With DFT (r2SCAN), we obtain for Nb3C2 (Fddd) an elongation of the Wulff shape of 1.01, a flatness of the Wulff construction of 1.01, a relative area of the most exposed facet family in the Wulff construction of 53 %, a Wulff-averaged surface energy of 2.312 J/m2, an energy of formation for a particle 5 nanometres in size of -0.369 eV atom⁻¹ and a sphericity of the equilibrium crystal shape of 0.87. With DD-r²SCANH with spin-orbit coupling, we obtain for cubic TiSrO3 (Pm-3m) a lowest direct band-to-band transition energy minus band gap in DD-r2SCANH of 0.35 eV. Calculations on a Cl interstitial defect in Al4BaO7 (Pnma) with the study of a defect (r²SCAN, against HSE06's band edges) yield a mid-gap defect formation energy in the most favourable chemical-potential limit of 2.87 eV and a midgap interstitial formation energy E_form relative to the elemental phase of 1.25 eV. With r²SCAN+U, we obtain for MnFe7P8O32 (Pm) a modulus of rigidity of 52 GPa and a Young's modulus of 121 GPa. With r²SCAN+rVV10, we obtain for the (102) face of CaSb2O6 (P42/mnm) a surface energy per unit area of 1.30 J/m2. Calculations on the (02-1) face of Nb5Ta2Ti4 (P-1) with DFT (r2SCAN) yield a surface energy per unit area of 2.19 J/m2. With DFT (r2SCAN), we obtain for the (11-24) face of AlSc2 (P63/mmc) a work function Φ of 3.69 eV. With hybrid DFT (HSE06), we obtain for Ag3SbO4 (P4122) a computed direct band gap of 1.45 eV and a computed energy gap including spin-orbit interaction of 1.04 eV. With DFT (r2SCAN), we obtain for WPd3 (I4/mmm) an average volume per atom of 14.8 Å³ per atom. Calculations on Pt3Dy2Si5 (Ibam) with DFT (r2SCAN) (remark: 4f moments left out) yield a magnetic moment of 0.00 μ_B/atom. Calculations on the (21-31) surface of BaPd5 (P6/mmm) with DFT (r2SCAN) yield a work function Φ of 3.89 eV. Calculations on the (101) face of InRh2NiB (P4/mmm) (spin polarization neglected) with DFT (r2SCAN) yield a work function Φ of 4.30 eV. With DFT (r2SCAN), we obtain for ScLi3Cl6 (C2) a magnetic moment of 0.00 μ_B/atom. Calculations on the (10-10) face of ordered Mg0.2Zn0.8Te (P3m1) with HSE06, as a correction to r²SCAN+rVV10 yield an ionisation energy calculated with HSE06 of 5.72 eV and an electron affinity (EA) from the HSE06 hybrid functional of 3.43 eV. Calculations on PbSe2 (I4/mcm) with DFT-PBEsol yield a modulus of rigidity of 21 GPa and a Young's modulus of 55 GPa. Calculations on the (010) face of In5ZnZr6 (Cmmm) with DFT (r2SCAN) yield a surface energy per unit area of 1.32 J/m2. With DFT (r2SCAN), we obtain for the (311) face of Rh2AgS4 (Fd-3m) a surface energy per unit area of 0.82 J/m2. Calculations on Ni2CrTe3 (P21/m) with r²SCAN+rVV10 yield an E_exf of 24.93 meV/Å^2. Calculations on a neutral Al vacancy in calcite-type AlBO3 (R-3c) (Al-rich) with r²SCAN+rVV10 yield a defect formation energy of 14.41 eV. Calculations on BiLiGe3Te5 (Cm) with hybrid DFT (HSE06) yield a computed direct band gap of 1.21 eV and a computed energy gap including spin-orbit interaction of 0.33 eV. Calculations on Rb2V3O8 (P4bm) with r²SCAN+U, with HSE06's ε∞ yield a maximum longitudinal piezoelectric voltage coefficient of 200.2 mV m/N, a maximum electromechanical coupling coefficient k_t² of 4.9 %, a maximum thickness-shear electromechanical coupling coefficient k² of 10.5 % and a (e31,f²/ε)_max of 0.9 GPa. With hybrid DFT (HSE06), we obtain for ordered Ba0.5Ca0.5Te2 (P4/nbm) a computed bandgap of 0.85 eV. Calculations on the (20-1) face of Pt7Rh16Mn (Cm) with DFT (r2SCAN) yield a surface energy per unit area of 2.41 J/m2. With r²SCAN+rVV10, we obtain for α-Sb2Te3 (spin polarization neglected) an average volume per atom of 32.8 Å³ per atom. Experimentally, Sb2Te3 (R-3m) has a volume of 31.97 Å³/atom (302 K, diffraction).